Calculated properties

Calculations on triclinic Li₆FeO₄ (P1) with PBE+U yield a largest on-site spin moment of 3.650 μB.
With HSE06, we obtain for monoclinic ScMnCl₅ (C2/c) (↑↓↑↓ spin order) a largest on-site spin moment of 4.285 μB and an E − E(FM start) of -2.079 meV per Mn atom.
With LAK, we obtain for cubic CrBiO₃ (Pm3̄m) a largest on-site spin moment of 2.765 μB. When CrBiO3 (monoclinic distorted perovskite, C2/c) is measured, the ordered moment is 2.55 μB (powder, for Cr, neutron diffraction).
Calculations on rhombohedral Fe₃N₈ (R3̄m) (120° spin configuration) with r2SCAN yield a largest on-site spin moment of 1.071 μB and an energy referenced to the calculation started from parallel spins of 62.60 meV per Fe atom.
With r2SCAN, we obtain for NiPt4Ag3 (P3m1) (remark: doubtful) a largest on-site spin moment of 1.014 μB.
Calculations on rhombohedral Ca₄NiSe₅ (R3̄m) with HSE06 yield a largest on-site spin moment of 1.549 μB.
With rev-vdW-DF2, we obtain for alpha-TiCl₃ a largest on-site spin moment of 0.834 μB.
With r2SCAN, we obtain for SrNi2F8 (I422) a largest on-site spin moment of 1.000 μB.